DFT results

compound; symmetry; system; theory; remark; result; experiment
cubic perovskite SrZrO3; -; under an applied pressure of 3 GPa; PBEsol; -; "lattice constant a 4.110 Å; density 5.427 g/cm³; mean distance to the nearest neighbour 2.225 Å; shortest distance from Sr to its first shell of neighbours 2.906 Å; longest distance from Sr to its first shell of neighbours 2.906 Å; change in volume -1.737 %"; SrZrO3 (cubic perovskite, Pm-3m) at ambient pressure: a = 4.154 Å (high-temperature phase, stable above 1360 K), density 5.48 g/cm³ (pycnometry)
ordered Ta0.8Nb0.2P; P-6m2; -; PET-MAD-S 1.6 (machine-learned potential); -; volume 15.8 Å³ per atom; -
wurtzite InN; P6_3mc; +1.5% equibiaxial strain in (0001); PBE; -; volume 16.3 Å³ per atom; unstrained InN (P63mc): volume 15.39 Å³/atom (diffraction)
Se; C2/m; -; PBE+D3(BJ); -; volume 22.0 Å³ per atom; Se (P21/c): volume 30.28 Å³/atom (diffraction)
AlSb; R-3m; -; r2SCAN; -; "density of states within about 0.2 eV of the Fermi level 0.505 states/eV per atom; mean Fermi velocity 14.01 10⁵ m/s"; -
CaCl2-type VO2; -; -; SCAN; doubtful: it includes the strain energy of another functional's geometry; energy of formation -2.67 eV per atom; VO2 (P21/c): formation enthalpy -717.6 kJ/mol, or -2.479 eV/atom (298.15 K)
ordered Ba0.5Sr0.5O; P4/mmm; under an applied pressure of 6 GPa; GW (G0W0 from PBE); -; theoretical band gap 3.30 eV; -
MoReS4; P-6m2; under an applied pressure of 1 GPa; HSE06; -; largest spin moment on one atom 0.775 μB; -
CaCd2P2; P-3m1; -; HSE06@PBE; -; theoretical band gap 1.50 eV; band gap 1.58 eV (powder, photoluminescence)
Ru3NiRh2Al6; Cmmm; -; r2SCAN; -; "density 7.742 g/cm³; mean distance to the nearest neighbour 2.551 Å; lattice constant a 4.203 Å; lattice constant b 12.61 Å; lattice constant c 5.906 Å; mean distance from the Rh site to its 14 nearest neighbours 2.754 Å"; -
ordered Mg0.5Zn0.5O; R-3m; -2% [0001] uniaxial strain; LDA; -; volume 9.1 Å³ per atom; -
AlP; F-43m; in the AlAs lattice; PET-OMat-S (machine-learned potential); without LO-TO splitting; top optical phonon 370 cm⁻¹; unstrained AlP (F-43m): zone-centre TO phonon 54.6 meV, or 440 cm⁻¹ (300 K)
Si8GeCSn6; Cm; +0.8% [001] uniaxial strain; PBE; -; "lattice constant a 14.23 Å; lattice constant b 8.225 Å; lattice constant c 8.101 Å; density 4.340 g/cm³; mean distance to the nearest neighbour 2.369 Å; shortest distance from C to its first shell of neighbours 2.010 Å"; -
PtNiGeSi; Pmn2_1; +1.2% equibiaxial strain in (001); PBEsol; -; "longest distance from Ni to its first shell of neighbours 3.057 Å; strain normal to the (001) plane -1.244 %"; -
Ga5AlSb6; Cm; -; PBE; -; volume 30.1 Å³ per atom; -
Heusler TiNi2Al; -; -; MACE-MPA-0 (machine-learned potential); -; bulk modulus 156 GPa; -
Ca3SiGe5; R3; -1.6% equibiaxial strain in (0001); PBE; -; "density of states within about 0.2 eV of the Fermi level 0.108 states/eV per atom; energy relative to the unstrained cell 4.803 meV/atom; mean in-plane stress, positive in tension -2.066 GPa"; -
GaSbSe2Te; -; 2D sheet, +3% equibiaxial in-plane strain; LDA; doubtful; ionization potential 5.59 eV; -
AlBNSb; P-6m2; -; PBE+D3; -; lowest optical phonon at the zone centre (negative if imaginary) -232.3 cm⁻¹; -
BeSeO4; I-4; in the BeSO4 lattice; PBEsol; -; lowest optical phonon at the zone centre (negative if imaginary) 190.7 cm⁻¹; -
NdAuCd; P6_3/mmc; -; MACE-MPA-0 (machine-learned potential); without LO-TO splitting; top optical phonon 132 cm⁻¹; -
Ba2ZrTiO6; Fm-3m; -; r2SCAN; -; theoretical band gap 2.81 eV; Ba2ZrTiO6 (alloy, Pm-3m): band gap 3.3 eV (diffuse reflectance)
Ba3ZrTi2O9; P4/mmm; +4.5% shear strain between [110] and [001]; PBEsol; -; theoretical smallest direct gap 1.792 eV; -
KMo2Mn2O10; C2/m; -; PBE+U; -; energy of formation -1.98 eV per atom; -
ScAlO3; Cm; (100) plane strained biaxially by +1.5%, remaining dimensions unchanged; PBEsol; -; "mean distance to the nearest neighbour 1.878 Å; shortest distance from Al to its first shell of neighbours 1.826 Å; longest distance from Al to its first shell of neighbours 2.178 Å"; -
InS; -; 2D sheet; HSE06@PBE; -; electron affinity 4.15 eV; -
BiAsTa2O4S4; -; sheet; HSE06; doubtful; electron affinity 3.73 eV; -
Al2S3; Cc; in the Ga2S3 lattice; PBE+D3(BJ); -; mean electron mass 0.31 electron masses; -
CdNiGe2O4; Cm; in the CdSnGe2O4 lattice; rev-vdW-DF2; -; net moment 0.23 μB per atom; -
Ru; Im-3m; -; r2SCAN; -; "density of states within about 0.2 eV of the Fermi level 1.838 states/eV per atom; mean Fermi velocity 3.900 10⁵ m/s"; -
Cd3S2Te; P3m1; -2% biaxial strain in the (0001) plane; LDA; -; theoretical band gap 0.00 eV; -
P2S5; Fdd2; -; LDA; doubtful; hole mass (harmonic mean over directions) 1.309 m_e; -